First-principles data

crystal	symmetry	system	expt.	theory	remark	result
GaAs	-	+1.5% equibiaxial strain in (001), other strain components zero	unstrained GaAs (F-43m): band gap = 1.4 eV (300 K)	PBE	-	calculated band gap 0.00 eV
WMoN2	P3m1	+2% biaxial strain in the (10-10) plane, other dimensions held	-	PET-MAD-S 1.6 (machine-learned potential)	-	energy relative to the unstrained cell 19.97 meV/atom; mean in-plane stress, positive in tension 12.81 GPa
BN	F-43m	-2.4% uniaxial strain along [110]	unstrained BN (cubic, F-43m): band gap = 6.0 eV (uncertainty 0.5 eV, X-ray emission spectra)	r²SCAN	-	calculated band gap 4.78 eV
ordered Sn0.1Si0.4Ge0.5	#119	under uniaxial strain of -0.5% in the [110] direction	-	TPSS	-	calculated band gap 0.22 eV
NaLiNb2Se6	#146	-	-	MACE-MPA-0+D3(BJ) (machine-learned potential)	without LO-TO splitting	top optical phonon 285 cm⁻¹
Ge2Ga2Te5	#164	1 GPa	-	rVV10	-	lattice constant a 4.173 Å; lattice constant c 16.60 Å; density 6.120 g/cm³; mean distance to the nearest neighbour 2.872 Å; shortest distance from Ge to its first shell of neighbours 2.932 Å; longest distance from Ge to its first shell of neighbours 3.016 Å
Sb2SSeTe	#160	-2.25% (0001) biaxial strain	-	PET-MAD-S 1.6+D3(BJ) (machine-learned potential)	-	volume 27.3 Å³ per atom
Hf2Ta3N5	R-3m	-	-	PET-OMat-S (machine-learned potential)	-	lowest optical phonon at the zone centre (negative if imaginary) 73.43 cm⁻¹
ordered Zr0.5Ti0.5N	#123	-	-	optB88-vdW	-	bulk modulus 256 GPa
LuSc3Ga2Al2O12	#146	under uniaxial strain of +2.4% in the [0001] direction, other dimensions fixed	-	SevenNet-0 (machine-learned potential)	-	energy relative to the unstrained cell 4.254 meV/atom; uniaxial stress, positive in tension 5.278 GPa
SrZrSe3	#194	0.5 GPa	-	r²SCAN	-	lattice constant a 7.066 Å; lattice constant c 6.381 Å; density 5.004 g/cm³; mean distance to the nearest neighbour 2.844 Å; shortest distance from Zr to its first shell of neighbours 2.671 Å; longest distance from Zr to its first shell of neighbours 2.671 Å
Ti3CuAl2	P2/m	-	-	WC	-	density of states within about 0.4 eV of the Fermi level 0.953 states/eV per atom
AuSbO2	#156	-	-	PBEsol+D3(BJ)	-	calculated smallest direct gap 1.400 eV
Te	#221	-	Te (P3121): volume = 33.99 Å³/atom (diffraction)	LDA	-	volume 31.4 Å³ per atom
β-TiBr3	P63/mcm	+1.2% biaxial strain in the (0001) plane	-	PBE+D3(BJ)	doubtful	density of states within about 0.2 eV of the Fermi level 0.638 states/eV per atom; spin polarisation near the Fermi level 64.90 %
Pt3NiGe2Si2	#6	under uniaxial strain of +3.6% in the [010] direction, other dimensions fixed	-	SevenNet-0 (machine-learned potential)	-	energy relative to the unstrained cell 8.241 meV/atom; uniaxial stress, positive in tension 4.693 GPa
ordered Ge0.75Si0.25	#164	+2% equibiaxial strain in (11-20), other strain components zero	-	PET-OMAD-S (machine-learned potential)	-	energy relative to the unstrained cell 9.251 meV/atom; mean in-plane stress, positive in tension 3.177 GPa
MgCd2CoO4	P3m1	-	-	LDA	not the ground state; doubtful: it includes the strain energy of another functional's geometry	energy of formation -1.47 eV per atom
2H-WSe2	#194	+1% equibiaxial strain in (0001), other strain components zero	unstrained WSe2 (P63/mmc): highest zone-centre phonon = 310 cm⁻¹ (resonant Raman scattering)	LDA	without LO-TO splitting	top optical phonon 307 cm⁻¹
Zn2HgSTe2	#156	-	-	PET-MAD-S 1.6 (machine-learned potential)	-	energy of formation -0.46 eV per atom
ReWS2Se2	#156	1.5 GPa	-	PBE+D3(BJ)	-	volume 17.8 Å³ per atom
LaNdBi2	R-3m	+1.5% biaxial strain in the (0001) plane	-	PBE	-	volume 36.7 Å³ per atom
Pb5STe4	I4/mmm	-	-	GFN1-xTB (tight binding)	-	elastic constant C44 12.61 GPa; Poisson's ratio (Hill average) 0.299
TiMoN2	#187	using the ZrMoN2 cell parameters	-	r²SCAN	-	density of states within about 0.2 eV of the Fermi level 0.469 states/eV per atom; mean Fermi velocity 3.610 10⁵ m/s